## YScIn2Al2N6 (Pm, No. 6)
WC results
theoretical Eg: 1.54 eV

## MoPt, (100)-oriented film, ~11 Å slab cut parallel to {0001} of the hexagonal parent structure, with Ti occupying the outermost Mo sites
GGA-PBE results
work function: 4.67 eV

## TaNSe (P4/nmm, No. 129)
GGA-PBEsol results
theoretical Eg: 0.00 eV

## Pt2Rh(0001) slab (P-3m1, No. 164), d_slab = 13.6 Å
GGA-PBE results
surface energy: 1.35 J m-2

## face-centered cubic Mg, neutral Mg(i), pure-element reservoirs, 27-atom supercell
PET-OMat-S (machine-learned potential) results
defect formation energy: 2.36 eV

## TiO2 (anatase)
r²SCAN results
V/N: 11.4 Å³ per atom
observed: volume = 11.37 Å³/atom (298 K, diffraction)

## Co(001) slab (Fd-3m, No. 227), d_slab = 7.6 Å
GGA-PBEsol results
net spin moment: 1.78 μB/atom

## ZrCrN2 (P-6m2, No. 187)
TPSS results
net spin moment: 0.45 μB/atom

## WGeSi (I4mm), (100) surface, 6.6 Å film
GGA-PBE results
surface energy: 2.26 J m-2

## Ge7Si9 (P3m1, No. 156), As(Ge) (site 3 of 7), 4.76% As doping
SCAN results
theoretical ε(lowest unoccupied) − ε(highest occupied): 0.000 eV

## RbFeS2(001) slab (C2/c, No. 15), d_slab = 7.2 Å
GGA-PBEsol results
surface energy: 0.56 J m-2

## GaAlO3(100) slab (Pmn21, No. 31), d_slab = 10.7 Å
GGA-PBEsol results
remark: doubtful: the cells may differ in a second way, such as a distortion that only some of them made, so their differences needn't come from the stated change
electron affinity (EA): 4.45 eV

## AlInGa4As6 (Cm, No. 8)
SevenNet-0+D3(BJ) (machine-learned potential) results
shear modulus (VRH average): 24.92 GPa
polycrystalline Young's modulus (Hill): 66.03 GPa
highest phonon frequency at q = 0 for the cell used in the calculation: 307.2 cm-1
mixing enthalpy with respect to Imm2 InGa2As3 and Imm2 AlGa2As3: 1.781 meV per atom

## TiWO4 (P-421m), (001) surface, 11.6 Å film
GGA-PBE results
work function: 3.87 eV

## ZrTiN2(11-20) slab (P-6m2, No. 187), d_slab = 4.6 Å
GGA-PBEsol results
surface energy: 2.77 J m-2

## TaWMo (I4mm, No. 107), neutral H(i), 27-atom supercell
r²SCAN results
electronic DOS in a window of about ±0.4 eV centered on the Fermi energy: 0.374 states/eV per atom

## CoCu(001) slab (P2/m, No. 10), d_slab = 18.2 Å
GGA-PBE results
electronic DOS in a window of about ±0.2 eV centered on the Fermi energy: 0.879 states/eV per atom
degree of spin polarisation around EF: -63.29 %
maximum local spin moment: 1.656 μ_B

## Ni2Cu3Al5 (P4/mmm), (110) surface, 8.3 Å film
GGA-PBE results
surface energy: 1.17 J m-2

## A-type Lu2O3(10-11) slab (P-3m1, No. 164), d_slab = 8.1 Å
LDA results
electron affinity (EA): 2.52 eV
observed: Lu2O3 (Ia-3): electron affinity = 2 eV

## C (Fd-3m)
HSEsol results
theoretical widest band gap in the vicinity of the Fermi level: 5.282 eV
theoretical ε(lowest unoccupied) − ε(highest occupied): 5.282 eV
observed: band gap = 5.47 eV (diamond)

## 4H-SiC (P63mc, No. 186), neutral V(C) (site 2 of 2), supercell of 72 atoms, under silicon-rich conditions
SevenNet-l3i5 (machine-learned potential) results
defect formation energy: 2.28 eV

## RhPt (R-3m, No. 166), neutral H(i), supercell of 32 atoms, under platinum-rich conditions
GGA-PBEsol results
defect formation energy: 0.22 eV

## La2O3(0001) slab (P-3m1, No. 164), d_slab = 5.9 Å
PBE+D3(BJ) results
E_vac − E_VBM: 5.51 eV

## Cd5SeTe4(010) slab (R3m, No. 160), d_slab = 6.8 Å
r²SCAN results
theoretical direct band gap: 1.901 eV
observed: bulk Cd5SeTe4 (alloy, F-43m): band gap = 1.43 eV (photoluminescence)